Computed values

* RhPtCuAl3 (space group Pmmm): PBEsol density 7.691 g/cm³, mean distance to the nearest neighbour 2.463 Å, lattice constant a 2.812 Å, lattice constant b 4.158 Å, lattice constant c 8.170 Å, mean distance from the Rh site to its 8 nearest neighbours 2.527 Å
* HfTiC (space group R3m): PBE density 8.898 g/cm³, mean distance to the nearest neighbour 2.175 Å, lattice constant a 3.199 Å, lattice constant c 15.06 Å, mean distance from the Hf site to its 3 nearest neighbours 2.271 Å
* Au: PBE density 18.23 g/cm³, mean distance to the nearest neighbour 2.939 Å, lattice constant a 4.156 Å, mean distance from the Au site to its 12 nearest neighbours 2.939 Å; vs experiment: density 19.3 g/cm³ (pure), a = 4.08 Å (fcc)
* Ca2SnTiO6 (space group P4/mmm): PBE density 4.513 g/cm³, mean distance to the nearest neighbour 2.116 Å, lattice constant a 3.986 Å, lattice constant c 7.936 Å, mean distance from the Ca site to its 12 nearest neighbours 2.815 Å
* WGe2 (space group I4/mmm): PBEsol density 12.20 g/cm³, mean distance to the nearest neighbour 2.678 Å, lattice constant a 3.306 Å, lattice constant c 8.197 Å, mean distance from the Ge site to its 10 nearest neighbours 2.716 Å; vs experiment: density 12.1 g/cm³ (MoSi2 type, X-ray density, Ge-rich limit of homogeneity range, X-ray powder diffraction), a = 3.337, c = 8.276 Å (MoSi2 type, W-rich limit of homogeneity range, quenched from 77 kbar synthesis, X-ray powder diffraction)
* rutile (TiO2): LDA density 4.396 g/cm³, mean distance to the nearest neighbour 1.928 Å, lattice constant a 4.548 Å, lattice constant c 2.917 Å, shortest distance from Ti to another atom 1.928 Å; vs experiment: density 4.24 g/cm³ (rutile, specific gravity of mineral), a = 4.584, c = 2.953 Å (rutile)
* InAl2BAs4 (space group P3m1): r2SCAN density 4.527 g/cm³, mean distance to the nearest neighbour 2.351 Å, lattice constant a 3.928 Å, lattice constant c 13.16 Å, mean distance from the As site to its first shell of neighbours 2.416 Å
* GaY3N4 (space group P-43m): PBE density 4.901 g/cm³, mean distance to the nearest neighbour 2.140 Å, lattice constant a 5.104 Å, mean distance from the Y site to its 4 nearest neighbours 2.262 Å
* rock-salt LaAs: PBE density 5.988 g/cm³, mean distance to the nearest neighbour 3.095 Å, lattice constant a 6.190 Å, mean distance from the As site to its 6 nearest neighbours 3.095 Å; vs experiment: a = 6.13 Å (NaCl type (B1))
* ZrCr3B2 (space group P6/mmm): PBE density 6.480 g/cm³, mean distance to the nearest neighbour 2.294 Å, lattice constant a 4.860 Å, lattice constant c 3.367 Å, mean distance from the Cr site to its 4 nearest neighbours 2.192 Å
* GaAl2N3 (space group I-4m2): PBEsol density 4.258 g/cm³, mean distance to the nearest neighbour 1.903 Å, lattice constant a 3.128 Å, lattice constant c 13.21 Å, mean distance from the N site to its 4 nearest neighbours 1.913 Å
* O3-NaCrO2 (space group R-3m): PBE density 4.217 g/cm³, mean distance to the nearest neighbour 2.119 Å, lattice constant a 3.022 Å, lattice constant c 15.98 Å, mean distance from the Cr site to its 6 nearest neighbours 2.031 Å; vs experiment: a = 2.96, c = 15.94 Å (O3)